Calculated properties

Compound  Space group  System  Theory  Remark  Result  experimental value
Tl$_6$FeO$_4$  P6$_3$mc, #186  -  r2SCAN meta-GGA  -  largest spin moment on one atom 3.930 μB  -
Sb$_2$SeTe$_2$  -  freestanding sheet, +1% biaxial strain in its plane  HSE06@PBE  doubtful  theoretical smallest direct gap 1.289 eV  -
ordered W$_{0.5}$Mo$_{0.5}$S$_2$  P$\bar{6}$m2, #187  +1.2% uniaxial strain along [0001]  PBE+D3(BJ)  -  volume 18 Å³ per atom  -
Bi2Te2Se  R-3m  -3% biaxial strain in the (0001) plane  PBE+D3(BJ)  -  strain normal to the (0001) plane 3.351 %  -
ordered Hf$_{0.5}$Ti$_{0.5}$C  C2/m, #12  +1.2% biaxial strain in the (100) plane  DFT (PBEsol)  -  density of states within about 0.2 eV of the Fermi level 0.150 states/eV per atom; energy relative to the unstrained cell 5.065 meV/atom; mean in-plane stress, positive in tension 6.092 GPa  -
KNa$_2$SbI$_6$  P4/m, #83  -  DFT (PBE)  doubtful: the cell is unstable against strain in DFT  elastic constant C11 11.70 GPa; elastic constant C12 7.65 GPa; elastic constant C13 4.51 GPa; elastic constant C33 39.40 GPa; elastic constant C44 -10.53 GPa  -
Sr$_2$PbTiO$_6$  I4/m, #87  -  WC  doubtful: it includes the strain energy of another functional's geometry  formation energy -2.5 eV per atom  -
AlBN$_2$  P$\bar{6}$m2, #187  at 1.5 GPa  PBE+D3  -  volume 12 Å³ per atom  -
zinc monoarsenide (ZnAs)  Pbca, #61  -1.2% uniaxial strain along [010]  DFT (PBE)  -  lattice constant a 5.761 Å; lattice constant b 7.236 Å; lattice constant c 7.655 Å; density 5.840 g/cm³; mean distance to the nearest neighbour 2.472 Å; shortest distance from As to its first shell of neighbours 2.461 Å  ZnAs (Pbca): a = 5.673, b = 7.275, c = 7.557 Å (300 K, diffraction, on the paper's own axes)
cubic SrF2  Fm-3m  -0.8% biaxial strain in the (110) plane  DFT (PBE)  doubtful  hole mass (harmonic mean over directions) 2.147 m_e  -
CdZn$_5$O$_6$  P3m1, #156  -  DFT (PBE)  -  volume 13 Å³ per atom  -
zinc-blende boron antimonide  -  -  HSE06@PBE  -  theoretical band gap 1.2 eV  -
boron nitride (BN)  Fmm2, #42  -3% uniaxial strain along [010], other dimensions held  r2SCAN+rVV10  -  hole mass (harmonic mean over directions) 0.921 m_e; energy relative to the unstrained cell 1.639 meV/atom; uniaxial stress, positive in tension -1.475 GPa  -
CaIrO3-type gallium(III) oxide  Cmcm, #63  -  DFT (PBEsol)  -  lowest optical phonon at the zone centre (negative if imaginary) -52.30 cm⁻¹; mean electronic relative permittivity 5.108; long-wavelength refractive index (mean over directions) 2.260  Ga2O3 (C2/m): electronic permittivity = 3.72 (square of refractive index), refractive index = 1.93
titanium orthosilicate (TiSiO$_4$)  Cmcm, #63  -  PBE+U  -  energy relative to the F-43m structure 7.82 meV/atom  -
ordered MnS$_{0.5}$Se$_{0.5}$  C2/m, #12  -  DFT (PBEsol)  doubtful: the gap is so narrow that the bands may be inverted  hole mass (harmonic mean over directions) 0.192 m_e  -
ordered ZrS$_{0.5}$Se$_{1.5}$  P3m1, #156  -  DFT (PBE)  doubtful  density of states within about 0.2 eV of the Fermi level 0.201 states/eV per atom  -
LaCo$_2$Al$_3$  Cmcm, #63  -  DFT (PBE)  -  magnetic moment 0.0 μB per atom  -
Ta2Nb3N5  R-3m  -  PET-OMAD-S (machine-learned potential)  -  volume 10 Å³ per atom  -
Ag$_2$ZnSiSe$_4$  P$\bar{3}$m1, #164  -  PBE+D3(BJ)  -  formation energy -0.1 eV per atom  -
ordered Sn$_{0.125}$Si$_{0.875}$  P2$_1$/m, #11  -1.6% uniaxial strain along [001]  DFT-LDA  -  longest distance from Sn to its first shell of neighbours 2.671 Å; mean transverse strain 0.410 %  -
WTaS4  P-6m2  -  PET-MAD-S 1.6 (machine-learned potential)  doubtful: it includes the strain energy of another functional's geometry  formation energy -1.1 eV per atom  -
YAH (yttrium orthoaluminate)  -  -  r2SCAN meta-GGA  doubtful: it includes the strain energy of another functional's geometry  formation energy -3.6 eV per atom  YAlO3 (perovskite, Pnma): formation enthalpy = -1813.4 kJ/mol (298 K)
TiNbN$_2$  P4/mmm, #123  -2% uniaxial strain along [100]  rVV10  -  volume 10 Å³ per atom  -
CoNi3Cu8  Pm-3m  -2.4% biaxial strain in the (110) plane  EAM (force field)  -  volume 14 Å³ per atom  -
Au2ZnGeS4  I-42m, No. 121  under 4.5 GPa pressure  DFT (PBE)  -  volume 21 Å³ per atom  -
PdPt$_3$  Pm$\bar{3}$m, #221  +2.4% shear strain between [110] and [001]  DFT (PBE)  doubtful  mean Fermi velocity 2.773 10⁵ m/s  -
InGaAsSb  R3m, #160  -0.75% uniaxial strain along [11-20]  DFT (PBEsol)  -  lattice constant a 4.316 Å; lattice constant c 21.14 Å; density 5.599 g/cm³; mean distance to the nearest neighbour 2.544 Å; shortest distance from Sb to its first shell of neighbours 2.638 Å; longest distance from Sb to its first shell of neighbours 2.821 Å  -
ordered MgSe$_{0.75}$Te$_{0.25}$  P3m1, #156  -  DFT (PBEsol)  -  hole mass (harmonic mean over directions) 0.498 m_e; shear modulus (Hill average) 13.39 GPa; Young's modulus (Hill average) 36.48 GPa; elastic constant C11 64.28 GPa; elastic constant C12 37.41 GPa  -
hexagonal close-packed rhenium  -  +3% biaxial strain in the (11-20) plane  r2SCAN meta-GGA  doubtful  mean Fermi velocity 5.143 10⁵ m/s  -
Na$_2$ScBiSb  P4/nmm, #129  +2.4% biaxial strain in the (001) plane, other dimensions held  DFT (PBEsol)  -  mean distance to the nearest neighbour 3.103 Å; shortest distance from Bi to its first shell of neighbours 3.071 Å; longest distance from Bi to its first shell of neighbours 3.520 Å  -
cuprous chromite (CuCrO$_2$)  R$\bar{3}$m, #166  on the lattice of PdCrO2  DFT (PBE)  -  mean distance to the nearest neighbour 1.969 Å; mean distance from the Cu site to its 2 nearest neighbours 1.952 Å  -